{"compound": "YZn₆Ga₂", "space_group": "P4/mmm, No. 123", "system": "Ga_Y⁰ defect, 36-atom supercell, referenced to the pure elements", "method": "DFT (LDA)", "remark": "doubtful: it includes the strain energy of another functional's geometry", "defect formation energy [eV]": 3.30}
{"compound": "RbK₂I₃", "space_group": "Immm, No. 71", "system": "(010) facet, slab thickness = 10.7 Å", "method": "PBEsol+D3(BJ)", "electron affinity χ [eV]": 1.88}
{"compound": "KSrRhH₆", "space_group": "F4̄3m, No. 216", "system": "(110) facet, slab thickness = 8.1 Å", "method": "DFT-PBEsol", "surface energy per unit area [J m-2]": 0.43}
{"compound": "Zr₄PtCu", "space_group": "P4/mmm, No. 123", "method": "DFT-HSE06", "density of states within about 0.2 eV of the Fermi energy [states/eV per atom]": 0.497}
{"compound": "LaBiO₂Se", "space_group": "P2₁/m, No. 11", "system": "(010) facet, slab thickness = 8.1 Å", "method": "PBEsol+D3", "electron affinity χ [eV]": 1.99}
{"compound": "baddeleyite-type TaNO", "system": "(110) facet, slab thickness = 10.5 Å", "experimental value": "bulk TaNO (P21/c): smallest direct gap 2.67 eV (powder, optical)", "method": "DFT-HSE06", "calculated direct gap E_g,dir [eV]": 2.918}
{"compound": "SrCuGe", "space_group": "P6̄m2, No. 187", "system": "Fe_Cu defect, on 1 of 8 sublattice sites", "method": "r²SCAN+rVV10", "remark": "doubtful", "density of states within about 0.4 eV of the Fermi energy [states/eV per atom]": 0.485}
{"compound": "Rb₃NaW₂O₈", "space_group": "P3̄m1, No. 164", "system": "Se_O defect (2-fold site), on 1 of 24 sublattice sites", "method": "DFT-r2SCAN", "substitution energy E_sub [eV]": 2.83}
{"compound": "ZrTaC₂", "space_group": "P4/nmm, No. 129", "system": "(101) facet, slab thickness = 9.1 Å", "method": "DFT-r2SCAN", "mean nearest-neighbour distance [angstrom]": 2.148, "film thickness (nucleus to nucleus) [angstrom]": 8.265, "shortest interatomic distance d_min [angstrom]": 1.985}
{"compound": "Ni₂AuCu₈", "system": "thin (001)-oriented layer, ca. 11 Å thick, in the ordered crystal's own setting, outermost Cu sites occupied by Li", "method": "HSE03", "workfunction [eV]": 3.15}
{"compound": "HfCoGe", "space_group": "P6̄2c, No. 190", "system": "Mn_Co defect (next to 6 Ge and 3 Hf), on 1 of 12 sublattice sites", "method": "DFT-PBEsol", "remark": "doubtful", "total magnetic moment per cell [μB]": 1.107}
{"compound": "K2NiF4-type Sr₂RuO₄", "system": "N_O defect (next to 1 Ru), on 1 of 20 sublattice sites", "method": "r²SCAN+rVV10", "substitution energy E_sub [eV]": 4.19}
{"compound": "HfVS₂Se₂", "space_group": "C2/m, No. 12", "system": "free-standing 2D crystal, layer count 1", "method": "MVS", "density of states within about 0.2 eV of the Fermi energy [states/eV per atom]": 0.429, "DOS spin polarization near E_F [%]": 88.50, "largest local magnetic moment (spin contribution) [μB]": 1.304}
{"compound": "Ti₃Ir₂In₃", "space_group": "P6̄2m, No. 189", "system": "(101̄0) facet, slab thickness = 12.6 Å", "method": "PET-MAD-S 1.6 (machine-learned potential)", "surface energy per unit area [J m-2]": 1.93}
{"compound": "Cd2HgZnTe4", "space_group": "Amm2", "method": "DFT-PBEsol", "calculated max. energy gap near E_F [eV]": 0.274, "calculated gap between the highest occupied and lowest unoccupied levels [eV]": 0.274}
{"compound": "HgGa₄As₄S", "space_group": "R3m, No. 160", "system": "(112̄0) facet, slab thickness = 4.0 Å", "method": "HSEsol", "remark": "doubtful: the cells may differ in a second way, such as a distortion that only some of them made, so their differences needn't come from the stated change", "electron affinity χ [eV]": 3.64}